Simulation summary

* TaP (I4_1md, No. 109): PBE volume 15.9 Å³/atom
* PbCdTe2, neutral tellurium on the cadmium site (Te_Cd) in a sheet, 36-atom cell: PBE+D3(BJ) (remark: doubtful: the moment doesn't fit the electron count, so bands are partly filled on this k-mesh) M_tot per cell 0.869 Bohr magnetons, maximum site-projected spin moment 0.170 Bohr magnetons
* ZrSc5VTe2 (Amm2, No. 38): LDA volume 21.0 Å³/atom
* MgCd2Te3 (P3m1, No. 156), (11-20) surface, 7.0 Å film: PBE+D3(BJ) valence band maximum below the vacuum level 5.41 eV
* Pb3C2Ge (P3m1), B substituting for C (site 2 of 2), 25% B: LDA (VWN) DOS near E_F (about ±0.4 eV) 0.250 states/eV per atom
* Al2PAs (R-3m), neutral Al-on-P antisite, 52-atom cell: r2SCAN DOS near E_F (about ±0.4 eV) 0.262 states/eV per atom
* MgZn4S5 (R3m): PBEsol computed widest gap in the density of states around E_F 2.179 eV, computed energy separation between the highest filled and lowest empty states 2.179 eV
* Pd3P2S8 (P-3m1): PBE+D3(BJ) a-axis lattice constant 6.790 angstrom, c 7.257 angstrom, volumetric mass density 3.654 g cm⁻³, average nearest-neighbor distance 2.111 angstrom, average layer spacing d_avg 7.257 angstrom [measured: a = 6.836, c = 7.239 Å (diffraction)]
* Ga4AsSb3 (R3m), Si substituting for Ga (site 3 of 4), 25% Si: PBE a-axis lattice constant 4.382 angstrom, c 41.42 angstrom, average distance from the impurity site to the 4 nearest atoms 2.645 angstrom, volume change per atom 0.898 %
* Mn2RuPtP2 (Pmn21): PBE DOS near E_F (about ±0.4 eV) 0.431 states/eV per atom, spin polarization ratio near the Fermi energy -22.33 %, maximum site-projected spin moment 3.059 Bohr magnetons
* ordered Hf0.5Zr0.5SiSe0.75S0.25 (I4mm, No. 107): PET-OMAD-S (machine-learned potential) bulk modulus 117 GPa
* Ti3Al (P63/mmc), In substituting for Al, 1 in 6: LAK ΔE_sub 0.78 eV
* CoCrS2Br2, neutral Co vacancy in a sheet, 36-atom cell: PBE (remark: doubtful) E_vac − E_F 5.64 eV
* CrSi2-type TaGe2, (0001) surface, 9.1 Å film: vdW-DF-cx DOS near E_F (about ±0.2 eV) 0.646 states/eV per atom
* Ga3AsP2 (Cmc2_1, No. 36), (100) surface, 5.8 Å film: PBEsol average nearest-neighbor distance 2.339 angstrom, slab thickness d between the centres of the outermost atoms 4.268 angstrom, minimum atomic pair distance r_min 2.299 angstrom
* NbWMoC3 (Amm2, No. 38), (010) surface, 5.9 Å film: PBEsol (remark: doubtful: it includes the strain energy of another functional's geometry) surface energy σ 3.41 J m-2